With MACE-MPA-0 (machine-learned potential), we obtain for Fe2CoNi (P3m1) (remark: without LO-TO splitting) a top optical phonon of 231 cm⁻¹.

With LDA, we obtain for CaMgAsI (Pmm2) (remark: without LO-TO splitting) a top optical phonon of 351 cm⁻¹.

Calculations on PtNi3SiGe3 (Pm) with MACE-MPA-0 (machine-learned potential) (remark: without LO-TO splitting) yield a top optical phonon of 372 cm⁻¹.

Calculations on α-alane (AlH3) (-2.4% isotropic strain within the (0001) plane) with MACE-MPA-0 (machine-learned potential) (remark: without LO-TO splitting) yield a top optical phonon of 1952 cm⁻¹.

In experiments on LaPO4 (P21/c), the highest zone-centre phonon is 1092 cm⁻¹ (powder, 295 K, infrared absorption). With SevenNet-0 (machine-learned potential), we obtain for lanthanum phosphate (Cmcm) (remark: without LO-TO splitting) a top optical phonon of 1073 cm⁻¹.

Calculations on AuCuBrI (P3m1) with PET-MAD-S 1.6+D3(BJ) (machine-learned potential) (remark: without LO-TO splitting) yield a top optical phonon of 174 cm⁻¹.

As measured, unstrained SrTiO3 (cubic perovskite, Pm-3m) has a highest zone-centre phonon of 546.1 cm⁻¹ (single crystal, 300 K, FTIR reflectivity). Calculations on cubic STO (Pm-3m) (constrained to the BaTiO3 lattice) with GGA-PBE (remark: without LO-TO splitting) yield a top optical phonon of 456 cm⁻¹.

With r²SCAN, we obtain for B1 zirconium nitride (remark: without LO-TO splitting) a top optical phonon of 488 cm⁻¹.

With PET-OMat-S (machine-learned potential), we obtain for Re2Co4TlGa (R-3m) (remark: not the ground state; without LO-TO splitting) a top optical phonon of 283 cm⁻¹.

Experiment gives CdSe (F-43m) a zone-centre TO phonon of 169 cm⁻¹ (zincblende, 300 K). With PBE+D4, we obtain for zinc blende cadmium selenide (F-43m) (remark: without LO-TO splitting) a top optical phonon of 169 cm⁻¹.

As measured, CsCl (Pm-3m) has a highest zone-centre phonon of 101 cm⁻¹ (film, far-infrared transmission). With LDA, we obtain for alpha-cesium chloride (at 2 GPa) (remark: without LO-TO splitting) a top optical phonon of 134 cm⁻¹.

Experimentally, AlB2 (P6/mmm) has a highest zone-centre phonon of 980 cm⁻¹ (hexagonal AlB2-type, Raman scattering). With CHGNet 0.3.0 (machine-learned potential), we obtain for aluminum diboride (P6/mmm) (remark: without LO-TO splitting) a top optical phonon of 745 cm⁻¹.

With MACE-MPA-0 (machine-learned potential), we obtain for Hf4Al3C6 (P63/mmc) (remark: without LO-TO splitting) a top optical phonon of 774 cm⁻¹.

With GGA-PBEsol, we obtain for InGaAl2Sb4 (Pmm2) (remark: without LO-TO splitting) a top optical phonon of 316 cm⁻¹.

Calculations on CuSb2Au (Cmmm) with LDA (remark: without LO-TO splitting) yield a top optical phonon of 168 cm⁻¹.

With r²SCAN, we obtain for Ge3Si5 (Amm2) (+4.5% biaxial strain in the (001) plane) (remark: without LO-TO splitting) a top optical phonon of 450 cm⁻¹.

With PET-OMAD-S (machine-learned potential), we obtain for D022 titanium trialuminide (remark: without LO-TO splitting) a top optical phonon of 334 cm⁻¹.

Calculations on GaAlSbAs (R3m) with MACE-MPA-0 (machine-learned potential) (remark: without LO-TO splitting) yield a top optical phonon of 305 cm⁻¹.

Calculations on HfMoO5 (C2/m) (-2.4% axial strain in the [100] direction) with r²SCAN (remark: without LO-TO splitting) yield a top optical phonon of 986 cm⁻¹.

Calculations on MgZnSe2 (R3m) (+0.75% biaxial strain in the (0001) plane) with LDA (remark: without LO-TO splitting) yield a top optical phonon of 300 cm⁻¹.

Calculations on TiSiC2 (P3m1) with PET-OMAD-S (machine-learned potential) (remark: without LO-TO splitting) yield a top optical phonon of 839 cm⁻¹.

With GGA-PBE, we obtain for Ge3Si (R-3m) (+1.5% isotropic strain within the (0001) plane) (remark: without LO-TO splitting) a top optical phonon of 446 cm⁻¹.

With GGA-PBEsol, we obtain for AuCu3O2 (R-3m) (remark: without LO-TO splitting) a top optical phonon of 657 cm⁻¹.

Calculations on Mg2GeSiN4 (P21) with PET-OMAD-S (machine-learned potential) (remark: without LO-TO splitting) yield a top optical phonon of 885 cm⁻¹.